DFT results

| crystal | space group | case | method | remark | highest zone-center phonon frequency [cm-1] | measured |
|---|---|---|---|---|---|---|
| TiSiO₄ | I4₁/a | - | r2SCAN | without LO-TO splitting | 912 | - |
| KLa₂NbO₆ | C2/m | -2% biaxial strain in the (001) plane | PBEsol | without LO-TO splitting | 787 | - |
| InAu₂Bi | Pm | at 8 GPa | PET-OMat-S (machine-learned potential) | doubtful: it relaxed to a cell whose proportions differ from the given one's by over 8%; without LO-TO splitting | 140 | - |
| In₄GaAs₃Sb₂ | R3m | +1% biaxial strain in the (11-20) plane | r2SCAN | without LO-TO splitting | 218 | - |
| Mg₂AuGaSe₄ | I-42m | - | AM05 | without LO-TO splitting | 285 | - |
| Mn₂B | I4/mcm | -1% biaxial strain in the (100) plane | MACE-MPA-0 (machine-learned potential) | without LO-TO splitting | 431 | - |
| CuBiW₂O₈ | P1 | -1% biaxial strain in the (001) plane | r2SCAN | without LO-TO splitting | 894 | - |
| alpha-Li₂O | - | +6.75% shear strain between [001] and [110] | r2SCAN | without LO-TO splitting | 558 | unstrained Li2O (antifluorite, Fm-3m): highest zone-centre phonon 520 cm⁻¹ (powder, Raman spectroscopy) |